Simulation summary

formula & symmetry & case & theory & remark & result & measured \\
\hline
Ni$_6$Sb & P4/mmm & copper on the nickel site (CuNi) (site 2 of 3), sublattice concentration 1/24 & MS1 & doubtful: it includes the strain energy of another functional's geometry & substitutional energy 0.08 eV & - \\
EuMoO$_4$Cl & C2/m & neutral europium monovacancy (VEu), 28 atoms/cell & HSE06 hybrid DFT & doubtful & theoretical largest gap near E$_F$ 2.492 eV & - \\
PtCu$_4$ & - & film with its surfaces parallel to the (001) planes, ca. 7 Å thick, outermost copper exchanged for silver & HSE06 hybrid DFT & - & electronic DOS in a window of about ±0.2 eV centered on the Fermi energy 0.265 states/eV per atom & - \\
Zr2V3Ir & R-3m & - & HSE06 hybrid DFT & - & theoretical E$_g$ 0.00 eV & - \\
Rb$_2$PdH$_4$ & I4/mmm & cesium on the rubidium site (CsRb), sublattice concentration 1/8 & TM & - & theoretical largest gap near E$_F$ 2.515 eV; theoretical E$_{LUMO}$ − E$_{HOMO}$ 2.515 eV & - \\
Pt3Pd7 & C2/m & (100) surface, 6.9 Å film & EAM (force field) & - & surface energy per unit area 2.30 J/m2 & - \\
ordered SrPtAl$_{1.5}$Ga$_{0.5}$Si & C2 & - & SG4 & - & ΔH$_f$ -0.74 eV per atom & - \\
ordered Sn$_{0.5}$Si$_{0.5}$O$_2$ & Pmmm & - & PBE0 & - & theoretical E$_g$ 4.42 eV & - \\
TaWMo$_2$N$_4$ & C2 & neutral nitrogen interstitial (N$_\text{i}$), 24-atom supercell, referenced to the pure elements & SOGGA & doubtful: it includes the strain energy of another functional's geometry & E$_{form}$ 2.27 eV & - \\
MgTiIrRh & F$\bar{4}$3m & platinum on the rhodium site (PtRh), sublattice concentration 1/8 & HSE06 hybrid DFT & - & electronic DOS in a window of about ±0.4 eV centered on the Fermi energy 0.249 states/eV per atom & - \\
Ba2PdAg3Sb4 & P-4m2 & Cd substituting for Ag (4-fold site), 1 in 12 & r²SCAN+SOC & - & electronic DOS in a window of about ±0.4 eV centered on the Fermi energy 0.394 states/eV per atom & - \\
BaCuCrAs2 & I-4m2, #119 & (100)-oriented surface, 6.1 Å thick & MVS & doubtful: the cells may differ in a second way, such as a distortion that only some of them made, so their differences needn't come from the stated change & spin polarization near E$_F$ 74.25 % & - \\
monoclinic wolframite ScNbO$_4$ & - & cadmium on the niobium site (CdNb), sublattice concentration 1/4 & HSE06 hybrid DFT & - & theoretical largest gap near E$_F$ 2.824 eV; theoretical E$_{LUMO}$ − E$_{HOMO}$ 0.716 eV; net magnetic moment of the simulation cell (spin only) 3 μ_B; largest on-site spin moment 0.719 μ_B & undoped ScNbO4 (monoclinic wolframite-type, P2/c): band gap 4.8 eV (powder, UV-vis diffuse reflectance) \\
(0001)-oriented MnNi$_3$ surface & R$\bar{3}$m & 4.0 Å thick film & PET-OMat-S (machine-learned potential) & - & surface energy per unit area 1.96 J/m2 & - \\
Hg2SnSiP4 & I-4 & As substituting for P, 1 in 16 & HSE06 hybrid DFT & - & substitutional energy 0.05 eV & - \\
ordered ZnCl$_{1.5}$Br$_{0.5}$ & Pmm2 & cadmium on the zinc site (CdZn) (next to 2 Br and 2 Cl), sublattice concentration 1/8 & HISS & - & theoretical largest gap near E$_F$ 4.910 eV; theoretical E$_{LUMO}$ − E$_{HOMO}$ 4.910 eV & - \\
MnMoPtNi & Pmmm & - & PET-OMat-S (machine-learned potential) & - & volume per atom 13.4 Å³/atom & - \\
MgHfN2 & R-3m & P substituting for N, 1 in 14 & GAM & - & theoretical largest gap near E$_F$ 1.054 eV; theoretical E$_{LUMO}$ − E$_{HOMO}$ 1.054 eV & - \\
Sc5Sb4Te & I4/m & - & MACE-MPA-0 (machine-learned potential) & - & volume per atom 25.6 Å³/atom & - \\
VWAsP & Pmn2$_1$ & - & DFT (PBEsol) & - & electronic DOS in a window of about ±0.2 eV centered on the Fermi energy 0.606 states/eV per atom; G$_H$ 110.8 GPa; aggregate Young's modulus Y (VRH) 278.6 GPa; Poisson's ratio (Hill) 0.258; longitudinal sound speed in the polycrystalline material 5.904 km/s; transverse sound velocity v$_t$ of the polycrystalline aggregate 3.374 km/s & - \\
Ni$_3$In & P6$_3$/mmc & platinum on the indium site (PtIn), sublattice concentration 1/6 & r2SCAN meta-GGA & doubtful & net magnetic moment of the simulation cell (spin only) 6.62 μ_B & - \\
orthorhombic WP$_2$ & - & lithium on the tungsten site (LiW), 8.33% Li-doped & DFT-LDA & - & electronic DOS in a window of about ±0.4 eV centered on the Fermi energy 0.228 states/eV per atom & - \\
YPdZn$_4$ & F$\bar{4}$3m & copper on the palladium site (CuPd), sublattice concentration 1/4 & DFT (PBEsol) & - & electronic DOS in a window of about ±0.4 eV centered on the Fermi energy 0.504 states/eV per atom & - \\
(100)-oriented Au$_3$GaSn surface & P2$_1$/m & 10.9 Å thick film & DFT (PBEsol) & - & theoretical E$_g$ 0.00 eV & - \\